{"formula": "Li5SbO5", "sg": "C2/m", "xc": "r2SCAN", "cell volume per atom [Å³ per atom]": 9.7, "experiment": "volume 9.64 Å³/atom (diffraction)"}
{"formula": "Zr₂₄CrAl₃N₃₂", "sg": "Pm-3m, No. 221", "case": "wavelength: 555, thickness: 200", "xc": "r2SCAN", "CIELAB red–green component": 5, "b*": -13, "chroma in the L*a*b* color space": 14, "α_sol (flat surface) [%]": 45, "visible light transmittance of a film 200 nm thick [%]": 9, "width of the hyperbolic energy window [eV]": 0.00}
{"formula": "Mg3V2O8", "sg": "R-3m", "xc": "strained cells' levels (r²SCAN, without spin-orbit coupling)", "electron DP constant [eV]": 0.7}
{"formula": "4H-GaAs", "xc": "r²SCAN+rVV10", "ρ [g cm⁻³]": 5.34, "decomposition energy (negative if stable) [meV per atom]": 6, "energy of cohesion [eV/atom]": 3.48, "experiment": "GaAs (F-43m): cohesive energy 155.5 kcal/mol, or 3.372 eV per atom (atomization energy per formula unit); GaAs (cubic, F-43m): density 5.32 g/cm³ (298 K)"}